DFT results

AM05 predicts that Mo$_2$WZrN$_4$ in P2/m (1.5 GPa) has a mean atomic volume of 10.3 Å3/atom.

PBE predicts that NbFeBa$_2$O$_6$ in P4/mmm (under biaxial strain of +1.5% in the (001) plane) has a mean atomic volume of 14.0 Å3/atom.

PBE+U predicts that MnBa$_2$SeO$_6$ in R-3m has a mean atomic volume of 14.1 Å3/atom.

r2SCAN gives ordered Cd$_2$Sn$_{0.5}$Si$_{0.5}$O$_4$ in F-43m a mean atomic volume of 12.9 Å3/atom.

GFN1-xTB (tight binding) gives Ga3AlAs3Sb in Pmm2 a mean atomic volume of 24.6 Å3/atom.

PBEsol predicts that ordered Sc$_{0.6}$Ga$_{0.4}$N in C2/m (under biaxial strain of -2.25% in the (100) plane) has a mean atomic volume of 10.2 Å3/atom.

GFN1-xTB (tight binding) gives ordered AlP$_{0.75}$Sb$_{0.25}$ in Amm2 a mean atomic volume of 22.1 Å3/atom.

rev-vdW-DF2 gives beta-InI$_3$ (under biaxial strain of +3% in the (001) plane) a mean atomic volume of 44.0 Å3/atom.

PBE gives CdTe in I4/mmm a mean atomic volume of 28.7 Å3/atom. When CdTe (F-43m) is measured, the volume is 34.01 Å³/atom (diffraction).

PET-MAD-S 1.6 (machine-learned potential) predicts that CsRbLiInCl6 in F-43m, cubic has a mean atomic volume of 26.9 Å3/atom.

rigid-ion Morse (force field) gives high-temperature clinoenstatite (MgSiO$_3$) in C2/c (under biaxial strain of +1.5% in the (001) plane) a mean atomic volume of 11.3 Å3/atom. As measured, unstrained MgSiO3 (Pbca) has a volume of 10.43 Å³/atom (diffraction).

r2SCAN gives ordered ZrW$_{0.5}$Mo$_{1.5}$N$_3$ in P3m1 (under biaxial strain of -2% in the (11-20) plane) a mean atomic volume of 10.5 Å3/atom.

revPBE predicts that CuPbOF in P4/nmm has a mean atomic volume of 14.8 Å3/atom.

SevenNet-0 (machine-learned potential) gives cubic perovskite TiPbO$_3$ a mean atomic volume of 12.5 Å3/atom. In the lab, TiPbO3 (P4mm) shows a volume of 12.62 Å³/atom (298 K, diffraction).

PBEsol predicts that monoclinic Cr$_3$Te$_4$ (ferromagnetic (010) planes stacked antiferromagnetically) has a mean atomic volume of 22.1 Å3/atom.

MACE-MPA-0 (machine-learned potential) predicts that MnSc$_2$S$_4$Cl$_2$ in I4/mmm has a mean atomic volume of 29.4 Å3/atom.

PET-OMAD-S (machine-learned potential) predicts that LiSbS$_3$ in R3c has a mean atomic volume of 19.9 Å3/atom.

PBE gives Pt6InBi in P4/mmm (+1.5% uniaxial strain along [001]) a mean atomic volume of 17.4 Å3/atom.

PBEsol gives Pb$_3$Cu$_3$VTi in P4mm a mean atomic volume of 17.9 Å3/atom.

Stillinger-Weber (force field) gives HgZnSSe in R3m (at 4 GPa) a mean atomic volume of 22.5 Å3/atom.

PET-OMat-S (machine-learned potential) gives ordered In$_{0.5}$Ga$_{0.25}$Al$_{0.25}$N in Pm (-1% [010] uniaxial strain) a mean atomic volume of 13.5 Å3/atom.

CHGNet 0.3.0 (machine-learned potential) gives ordered Sr$_{0.5}$Ca$_{0.5}$SnO$_3$ in P4/mmm a mean atomic volume of 13.7 Å3/atom.

revTPSS predicts that Cd$_2$Ge in Fm-3m has a mean atomic volume of 22.1 Å3/atom.

SevenNet-l3i5+D3(BJ) (machine-learned potential) predicts that ordered Hf$_{0.25}$Zr$_{0.25}$Ti$_{0.5}$O$_2$ in C222 has a mean atomic volume of 12.9 Å3/atom.

PBE+D3(BJ) predicts that ordered AlSe$_{0.5}$S$_{0.5}$ in P3m1 has a mean atomic volume of 23.0 Å3/atom.

SevenNet-0 (machine-learned potential) predicts that Ni$_2$CoFe in F-43m (3 GPa) has a mean atomic volume of 10.7 Å3/atom.

PBE gives TiSi2O6 in C222 (at 12 GPa) a mean atomic volume of 14.5 Å3/atom.

Stillinger-Weber (force field) predicts that ZnTe in P63mc (+1% biaxial strain in the (0001) plane) has a mean atomic volume of 28.7 Å3/atom. Measurements on unstrained ZnTe (F-43m) find a volume of 28.22 Å³/atom (diffraction).

PET-OMat-S (machine-learned potential) gives Sc2AlGa3N6 in P2/m a mean atomic volume of 10.2 Å3/atom.

rigid-ion Morse (force field) gives ordered Ge$_{0.75}$Si$_{0.25}$O$_2$ in C2/m (-1.6% [001] uniaxial strain) a mean atomic volume of 9.1 Å3/atom.

rigid-ion Morse (force field) predicts that ordered Mg$_{0.5}$Zn$_{0.5}$O in P3m1 (under biaxial strain of -0.75% in the (0001) plane) has a mean atomic volume of 11.8 Å3/atom.

PBE+D3 gives Al2SiO5 in C2/c a mean atomic volume of 8.6 Å3/atom. Experiment gives Al2SiO5 (P-1) a volume of 9.19 Å³/atom (diffraction).